formula & symmetry & case & theory & remark & result & experimental value \\
\hline
V3S (110) & I-42m, no. 121 & - & r2SCAN & - & work function φ 3.49 eV & - \\
Ta5Ru6Sn (001) & P2/m, no. 10 & - & r2SCAN & - & surface energy γ 1.82 J/m^2 & - \\
LaPdGa & Pnma, no. 62 & - & r2SCAN & - & formation energy -0.89 eV/atom & - \\
PtAg2 (021) & Cmcm, no. 63 & - & r²SCAN+rVV10 & - & surface energy γ 1.54 J/m^2 & - \\
Pt4Cu3Hg2 & Cmmm, no. 65 & - & r2SCAN & - & V/N 15.4 Å³/atom & - \\
LuZrGa4 & I-4m2, no. 119 & - & r2SCAN & - & formation energy -0.57 eV/atom & - \\
IrInP6 (111) & Pn-3, no. 201 & - & r2SCAN & - & surface energy γ 0.82 J/m^2 & - \\
Ca2YAu3 & Cmmm, no. 65 & - & r2SCAN & - & rigidity modulus 26 GPa; tensile modulus 68 GPa & - \\
CuMg30MnO32 & P4/mmm, no. 123 & - & r²SCAN+U & the magnetic order is undecided & maximum local moment m_max 4.10 Bohr magnetons; magnetisation μ0M 0.08 T; ferromagnetic stabilization energy relative to the lowest competing magnetic order -131 meV per magnetic atom & - \\
LiCd2Zn2AlS6 & P1, no. 1 & - & r²SCAN+rVV10 & - & calculated density 3.81 g/cc; formation energy ΔEcp relative to the most competing phases 10 meV/atom; cohesive energy (E_coh) 3.55 eV/atom & - \\
Ra2Pa2O7 & Fd-3m & face: (1 1 1) & r2SCAN & - & (111) surface energy (lowest-energy termination) 0.58 J/m^2; work function Φ of the (111) surface (lowest-energy termination) 4.96 eV & - \\
Be4GeS6 (106) & I-42d, no. 122 & - & r2SCAN & may be polar & surface energy γ 0.77 J/m^2 & - \\
Cu2CdO4 (211) & I41/a, no. 88 & - & r²SCAN+U+rVV10 & - & surface energy γ 1.55 J/m^2 & - \\
Li16Zn8Al16Se37S2 & P1, no. 1 & gap: HSE06 & the Bethe-Salpeter equation (on r²SCAN's bands, from HSE06's gap) & - & energy of the lowest optically active exciton (with Eg from HSE06) 2.78 eV & - \\
NaLiSn2N2 & Pm, no. 6 & - & r²SCAN+rVV10 & - & formation energy -0.26 eV/atom & - \\
TeO2 & Ia-3 & - & r2SCAN & - & V/N 16.0 Å³/atom & TeO2 (P41212): volume = 14.70 Å³/atom (diffraction) \\